When hexagonal CaAlAsO(11-20) (P6₃mc) (9.7 Å thick layer) is calculated with HSE06, the ionisation energy is 5.09 eV. We ran LDA on a thin (010)-oriented layer of Ag₂PdF₄ (approximately 9 Å thick, indexed in the ordered unit cell, with H on the outermost F sites) and found that its ionisation energy is 5.98 eV. When hexagonal MgO(11-20) (P6₃mc) (6.5 Å thick layer) is calculated with SCAN, the ionisation energy is 5.88 eV. Experimentally, MgO (Fm-3m) has an ionisation energy of 6.7 eV (MIES). When a two-dimensional (2D) nanosheet of monoclinic ordered Hf₀.₆Ti₀.₄Se₂ (C2/m) (number of layers: 1) is calculated with HSE06+D3, the ionisation energy is 5.78 eV. We ran HSE03+SOC on tetragonal Sn₂HgS₃(100) (I4/mmm) (3.9 Å thick layer) (remark: doubtful: this k-mesh is coarse for a metal) and found that its ionisation energy is 5.89 eV. When orthorhombic HgZn₂S₃(110) (Cmc2₁) (7.6 Å thick layer) is calculated with HSE06, the ionisation energy is 6.65 eV. When orthorhombic Sr₂InAs₂(100) (Cmc2₁) (8.6 Å thick layer) is calculated with optB88-vdW, the ionisation energy is 3.49 eV. When monoclinic Pb₂HgO₂Cl₂(010) (C2/m) (3.9 Å thick layer) is calculated with PBEsol, the ionisation energy is 6.09 eV. When the (001) surface of Ag2SO3 (P21/c) (4.7 Å film) is calculated with mTASK, the ionisation energy is 5.41 eV. We ran HSE06 on tetragonal MgGa₂GeN₄(100) (I-42m) (6.9 Å thick layer) and found that its ionisation energy is 6.49 eV. We ran WC on monoclinic SrYCuSe₃(010) (P2₁/m) (8.1 Å thick layer) and found that its ionisation energy is 4.82 eV. When a (001)-oriented surface of rutile (TiO₂) (5.9 Å thick layer) is calculated with LDA, the ionisation energy is 6.86 eV. As measured, the (001) surface of TiO2 (P42/mnm) has an ionisation energy of 7.57 eV (single crystal, (001) face, UPS work function plus XPS valence-band edge). When cubic CrSbSe(001) (P2₁3) (9.4 Å thick layer) is calculated with r2SCAN, the ionisation energy is 4.99 eV. When tetragonal Cu₂CdSiS₄(100) (I-42m) (10.8 Å thick layer) is calculated with r²SCAN+SOC, the ionisation energy is 5.98 eV. We ran r²SCAN+D4 on trigonal InAlBP₃(11-20) (P3m1) (9.3 Å thick layer) and found that its ionisation energy is 5.21 eV. We ran HSE06 on monoclinic Cu₂HgGeSSe₃(010) (Cm) (12.1 Å thick layer) and found that its ionisation energy is 6.02 eV.